ZrNi2Si2 (space group I4/mmm) / rSCAN / computed band gap: 0.00 eV
Mg6GeO8 (space group Fm-3m, #225), -4.5% biaxial strain in the (001) plane / DFT (PBEsol) / computed band gap: 4.52 eV
HgAgLiSiSe3Te (space group P1, #1) / HSE06 hybrid DFT / computed band gap: 1.33 eV
4H-SnS2, +1.5% shear strain between [1-100] and [11-20] / HSE06+D3 / computed band gap: 2.24 eV; vs experimental value: unstrained SnS2 (4-layer polytype, P63mc): band gap = 2.22 eV (optical absorption)
Ga3PAs2 (space group Imm2, #44), on the lattice of In3PAs2 / DFT (PBEsol) / computed band gap: 0.00 eV
HgCd2Se2Te (space group P3m1, #156) / HSE06 hybrid DFT / computed band gap: 0.44 eV
Al2TaHf (space group Cmmm, #65) / r2SCAN+rVV10 / computed band gap: 0.00 eV
ZnAlGa2Fe8 (space group P-1, #2) / HSE06 hybrid DFT / computed band gap: 0.00 eV
BiTaNa2O6 (space group R3, #146), at 2 GPa / HSEsol / computed band gap: 2.83 eV
MgGeP2 (space group I-42d, #122), +2.4% uniaxial strain along [001] / HISS / computed band gap: 2.56 eV; vs experimental value: unstrained MgGeP2 (sphalerite, F-43m): band gap = 2.0 eV
CeTeH (space group P63/mmc, #194) / r2SCAN meta-GGA (remark: doubtful: the gap is so narrow that the bands may be crossed or inverted) / computed band gap: 0.14 eV
Fe3Co2 (space group C2/m, #12), +1.2% biaxial strain in the (001) plane / DFT (PBEsol) / computed band gap: 0.00 eV
IrCoHf2La (space group Cmcm, #63) / BEEF-vdW / computed band gap: 0.00 eV
Al5In2As6Sb (space group R3m, #160) / HSE06 hybrid DFT / computed band gap: 0.39 eV
Ag2Ba2SO3 (space group Fmmm, #69) / DFT (PBEsol) / computed band gap: 0.00 eV
BiNaSSe (space group R3m, #160) / DSH / computed band gap: 2.08 eV